{"formula": "YRhPdZn", "sg": "F-43m", "case": "(110) surface, 9.1 Å film", "xc": "PBEsol", "work function [eV]": 3.57}
{"formula": "La₅Sn₃O", "sg": "P6₃/mcm", "xc": "PBEsol", "lattice constant a [Å]": 9.363, "lattice constant c [Å]": 6.613}
{"formula": "ordered In₀.₂₅Ga₀.₇₅As₀.₂₅P₀.₂₅Sb₀.₅", "sg": "I2₁2₁2₁", "xc": "B1WC", "remark": "doubtful: it includes the strain energy of another functional's geometry", "energy of mixing from InGa3P2Sb2 and InGa3As2Sb2 in the P-4m2 structure [meV/atom]": -0.304}
{"formula": "K2NaI3", "sg": "Immm", "case": "neutral Na vacancy, 30-atom cell", "xc": "r²SCAN", "remark": "doubtful: the moment doesn't fit the electron count, so bands are partly filled on this k-mesh", "net spin moment of the cell [μB]": 0.535, "largest spin moment on one atom [μB]": 0.052}
{"formula": "ordered CdSe₀.₆Te₀.₄", "sg": "I4̄m2", "case": "Ag incorporated on the Cd sublattice (site 3 of 3), 1 in 15", "measured": "CdSe0.6Te0.4 (hexagonal, P63mc): band gap = 1.55 eV (film, optical absorption)", "xc": "HSE06", "calculated widest gap near the Fermi level [eV]": 1.057, "calculated gap between filled and empty levels [eV]": 0.000}
{"formula": "CuSiO₃ (copper metasilicate)", "sg": "Pmma", "case": "Ca incorporated on the Cu sublattice, 1 in 8", "xc": "PBEsol", "remark": "not the ground state", "calculated gap between filled and empty levels [eV]": 1.615}
{"formula": "Pt₂Te", "sg": "P6₃/mmc", "case": "I incorporated on the Te sublattice, 1 in 8", "xc": "PBEsol", "substitution energy [eV]": 1.03}
{"formula": "NiV₂O₆ (nickel metavanadate)", "sg": "C2/c", "case": "neutral vanadium vacancy, 36-atom cell, from the pure elements", "xc": "PBEsol", "remark": "doubtful: the cell isn't fully relaxed", "formation energy [eV]": 11.39}
{"formula": "AsSe2", "sg": "C2", "case": "sheet, 1 layer", "xc": "HSE06+D3", "calculated smallest direct gap [eV]": 2.834}
{"formula": "ordered Nb₂Co₂GaSb₀.₅As₀.₅", "sg": "I4̄", "xc": "r²SCAN", "formation energy [eV per atom]": -0.46}
{"formula": "PdPtGe", "sg": "P4/nmm", "case": "neutral O interstitial, 24-atom cell, from the pure elements", "xc": "vdW-DF-C09", "remark": "doubtful: it includes the strain energy of another functional's geometry", "formation energy [eV]": -0.44}
{"formula": "ordered Ba₀.₈Sr₀.₂Zn", "sg": "P4/mmm", "case": "(110) slab, 11.2 Å film", "xc": "r2SCAN+SOC", "remark": "doubtful: it includes the strain energy of another functional's geometry", "surface energy [J/m²]": 0.48}
{"formula": "scheelite-type scandium vanadate", "sg": "I4₁/a", "case": "Bi incorporated on the Sc sublattice, 1 in 8", "xc": "r2SCAN+D3(BJ)-ATM", "substitution energy [eV]": 6.56}
{"formula": "Ca2CdSbBr3", "sg": "P4/mmm", "xc": "SevenNet-0 (machine-learned potential)", "shear modulus (Hill average) [GPa]": 12.05, "Young's modulus (Hill average) [GPa]": 32.14, "highest zone-centre vibration of the computed cell [cm⁻¹]": 184.0, "Poisson's ratio (Hill average)": 0.334, "longitudinal speed of sound in a polycrystal [km/s]": 3.472, "transverse speed of sound in a polycrystal [km/s]": 1.735}
{"formula": "In2Ga4P3As3", "sg": "P1", "case": "Cd substituting for In (next to 2 As and 2 P), 1 in 4", "xc": "AM05", "remark": "doubtful: it includes the strain energy of another functional's geometry", "substitution energy [eV]": 0.63}
{"formula": "B3 beryllium sulfide", "case": "Ru incorporated on the Be sublattice, 1 in 27", "xc": "HSE06", "calculated gap between filled and empty levels [eV]": 0.522, "net spin moment of the cell [μB]": 2, "largest spin moment on one atom [μB]": 1.298}
{"formula": "HgP2", "sg": "Cm", "xc": "MS-PBEl", "remark": "doubtful: it includes the strain energy of another functional's geometry", "formation energy [eV per atom]": 0.03}
{"formula": "ordered Hf₀.₅Zr₀.₅H₂S₂", "sg": "C2/m", "xc": "rev-vdW-DF2", "remark": "doubtful: the cell and its end members may not have kept one structure", "energy of mixing from HfH2S2 and ZrH2S2 in the C2/m structure [meV/atom]": 0.393}
{"formula": "Pt₈In", "sg": "I4/mmm", "xc": "LAK", "remark": "doubtful: it includes the strain energy of another functional's geometry", "formation energy [eV per atom]": -0.17}
{"formula": "ordered GaAs₀.₈₇₅Sb₀.₁₂₅", "sg": "P3m1", "case": "Al incorporated on the Ga sublattice (site 8 of 8), 12.5% Al", "xc": "r²SCAN", "lattice constant a [Å]": 4.037, "lattice constant c [Å]": 26.65, "mean distance from the doped site to its 4 nearest neighbours [Å]": 2.515, "change in volume per atom [%]": 0.104}
{"formula": "Mg₃Y₃PtGa₂", "sg": "P31m", "case": "neutral Y antisite on the Mg site, 27-atom cell, from the pure elements", "xc": "PET-OMat-S (machine-learned potential)", "formation energy [eV]": 0.19}
{"formula": "La5CoAu2", "sg": "Pbam", "case": "(010) surface, 18.6 Å film", "xc": "r²SCAN", "mean distance to the nearest neighbour [Å]": 2.889, "distance between the film's outermost nuclei [Å]": 17.94, "shortest distance between two atoms [Å]": 2.659}
{"formula": "WGe₂ (tungsten digermanide)", "sg": "I4/mmm", "case": "Ni incorporated on the Ge sublattice, 10% Ni", "xc": "HISS", "density of states within about 0.4 eV of the Fermi level [states/eV per atom]": 0.269}
{"formula": "Pb3Hf2SnO9", "sg": "P3m1", "case": "S substituting for O (site 2 of 3), 1 in 18", "xc": "r²SCAN", "calculated widest gap near the Fermi level [eV]": 2.206, "calculated gap between filled and empty levels [eV]": 2.206}